Computed values

Compound & Space group & System & measured & Theory & Formation energy [eV per atom] \\
\hline
CaLuIr$_{3}$Si & R$\bar{3}$m & - & - & r²SCAN & -0.87 \\
KTaTe$_{3}$ & Cmc2$_{1}$ & - & - & r2SCAN+rVV10 & -0.66 \\
Mg$_{3}$Cd$_{4}$TeS$_{6}$ & R3 & - & - & r2SCAN+rVV10 & -1.09 \\
NaNi2O4 & R-3m & - & - & r2SCAN+U & -1.13 \\
LaBiSb$_{4}$ & P2$_{1}$/m & - & - & r²SCAN & -0.50 \\
Rb$_{2}$AgBSe$_{4}$ & Cm & - & - & r2SCAN+rVV10 & -0.61 \\
Mn$_{2}$AlSbO$_{6}$ & R3 & - & - & r2SCAN+U & -2.28 \\
Rb$_{3}$NiPd$_{2}$F$_{9}$ & P4/mmm & - & - & r2SCAN+U & -2.31 \\
Eu$_{2}$O(O$_{2}$)$_{2}$ & P$\bar{3}$m1 & - & - & GGA-PBE & -1.66 \\
Mn$_{3}$Si & Pm$\bar{3}$n & spin polarization neglected & Mn3Si (cubic, Fm-3m): formation enthalpy -110.5 kJ/mol (298 K) & GGA-PBE & -0.21 \\
Zr3V3Si2B & P-62m & - & - & r²SCAN & -0.66 \\
Cs$_{2}$NaSb & F$\bar{4}$3m & - & - & r2SCAN+rVV10 & -0.53 \\
Ni15O16 & Cmmm & - & - & r2SCAN+U & -1.16 \\
Ti$_{6}$MoIr & Pmmn & - & - & r²SCAN & -0.36 \\
zinc-blende LiBr & - & - & LiBr (NaCl type, Fm-3m): formation enthalpy -83.9 kcal/mol (298 K) & GGA-PBE & -1.57 \\
CaLaFeO$_{4}$ & P4/nmm & - & - & r2SCAN+U & -2.92 \\
Mn$_{2}$PdAu$_{2}$ & I4/mmm & - & - & r²SCAN & -0.37 \\
Li$_{3}$Rh$_{3}$In$_{2}$ & I$\bar{4}$2d & spin polarization neglected & - & r²SCAN & -0.41 \\
Zr$_{2}$Cu & I4/mcm & - & Zr2Cu (I4/mmm): formation enthalpy -32.85 kJ/mol (high-temperature calorimetry) & GGA-PBE & -0.12 \\
SnGeTe$_{2}$ & R3m & - & - & r2SCAN+rVV10 & -0.15 \\
W3Se2Br12 & C2/m & - & - & r2SCAN+rVV10 & -0.55 \\
Pt$_{2}$Te$_{3}$ & P2$_{1}$/m & - & - & r2SCAN+D4 & -0.37 \\
ZnTi(BO$_{3}$)$_{2}$ & R$\bar{3}$ & - & - & HSE & -2.50 \\
Chevrel-phase PbMo$_{6}$S$_{8}$ & - & - & - & r²SCAN & -0.80 \\